At the SCAN level, hexagonal GaN (using the AlN cell parameters) shows a calculated energy band gap of 3.03 eV. When unstrained GaN (P63mc) is measured, the band gap is 3.34 eV. According to PBE0@PBE, α-GeTe (R3m) has a calculated energy band gap of 1.14 eV. As measured, it has an optical gap of 0.8 eV (crystalline, approximate absorption edge, probably Burstein-shifted above the true gap). At the PBEsol level, delafossite CuAlO2 (R-3m) shows a calculated energy band gap of 1.93 eV. According to PBE0, β-SiC (uniaxially strained by -2% along [110]) has a calculated energy band gap of 2.77 eV. As measured, unstrained SiC (3C, F-43m) has a band gap of 2.4 eV (300 K).